Computed values

Within r²SCAN, ordered In0.25Ga0.75N [R3m] is found to have a computed smallest direct gap of 0.910 eV. As measured, In0.25Ga0.75N (alloy, P63mc) has a band gap of 2.55 eV (film, 105 nm, 295 K, optical transmission). Within HSE06+D3(BJ), Sc2GeAt2 [R-3m] is found to have a computed smallest direct gap of 1.320 eV. C4H4Cl2 [P-1] (under an applied pressure of 6 GPa) was studied in vdW-DF-cx, where its computed smallest direct gap equals 1.975 eV. C12H12S4 [P21/c] (under an applied pressure of 2 GPa) was studied in r2SCANh, where its computed smallest direct gap equals 2.003 eV. Within DD-r2SCANH, Zn2HgS2Te [I-4m2] (under an applied pressure of 6 GPa) is found to have a computed smallest direct gap of 1.578 eV. Na2AgTl3S6 [C2/m] (+2.25% biaxial strain in (001), no Poisson relaxation) was studied in HSE, where its computed smallest direct gap equals 1.123 eV, its energy relative to the unstrained cell equals 8.054 meV/atom and its mean in-plane stress, positive in tension equals 2.512 GPa. Within GGA-PBEsol, ZrSnS2Se2 [P3m1] ((0001)-plane biaxial strain: -1.2%) is found to have a computed smallest direct gap of 1.120 eV. Rb2NbSeCl5 [I4mm] was studied in DFT-LDA, where its computed smallest direct gap equals 1.528 eV.